Crystal & Space group & Case & Functional & Remark & Result & measured \\
\hline
LuTaSe$_{4}$ & P2/c, monoclinic & at 1 GPa & HSE06 & - & theoretical minimum direct energy gap 1.231 eV & - \\
Mg$_{2}$TiGeO$_{6}$ & C2/m, monoclinic & - & r2SCAN & - & theoretical minimum direct energy gap 2.838 eV & - \\
Li$_{6}$UO$_{6}$ (hexalithium uranate) & R-3m, rhombohedral & +2% biaxial strain in the (0001) plane & TASK & - & theoretical minimum direct energy gap 2.612 eV & - \\
HfO$_{2}$ (hafnia) & Pca2$_{1}$, orthorhombic & -2.25% uniaxial strain along [001] & HSE06 & - & theoretical minimum direct energy gap 6.384 eV; hole conductivity effective mass (directional harmonic mean) 1.865 m0; strain energy per atom 6.354 meV/atom; axial stress under uniaxial loading (tensile positive) -7.993 GPa & unstrained HfO2 (monoclinic, P21/c): smallest direct gap 5.61 eV (powder, 300 K, diffuse reflectance) \\
Bi$_{3}$GaS$_{3}$Te$_{3}$ & Pm, monoclinic & +1.2% biaxial strain in the (001) plane & HSE06 & - & theoretical minimum direct energy gap 1.206 eV; median optical transition energy 3.504 eV & - \\
BeCdHg$_{4}$Zn$_{2}$Te$_{8}$ & Cm, monoclinic & at 1 GPa & r2SCAN0 & - & theoretical minimum direct energy gap 1.625 eV & - \\
MgSbTe$_{2}$Cl & C2/m, monoclinic & - & HSE06 & - & theoretical minimum direct energy gap 1.874 eV & - \\
Bi4As4Se8TeS3 & Pm & - & r2SCAN+D3(BJ) & - & theoretical minimum direct energy gap 0.381 eV & - \\
Cu$_3$K$_2$RbP$_2$ & R-3m, No. 166 & under uniaxial strain of +2.25% in the [11-20] direction, other dimensions fixed & r2SCAN & - & theoretical minimum direct energy gap 1.545 eV & - \\
K$_{3}$SF & Pm-3m, cubic & - & WC & - & theoretical minimum direct energy gap 2.484 eV & - \\
C7H8S & P21 & - & HSE06+D3 & - & theoretical minimum direct energy gap 4.841 eV & - \\
BTe & Fmm2, orthorhombic & +3.38% shear strain between [010] and [100] & M08-HX & doubtful: the k-points may have missed a band edge, or a crossing of bands & theoretical minimum direct energy gap 5.303 eV & - \\